formula; space group; functional; volume [Å³/atom]; observed
wurtzite boron nitride; -; HSE06; 5.8; BN (F-43m): volume 5.91 Å³/atom (diffraction)
Nb4 O11 Sr3 Ti2; P4/mmm; r2SCAN; 13.1; -
B4 Cr1 Nb1; P6/mmm; r2SCAN; 8.6; -
Pu3Pb; Pm-3m; r2SCAN; 27.9; volume 26.57 Å³/atom (diffraction)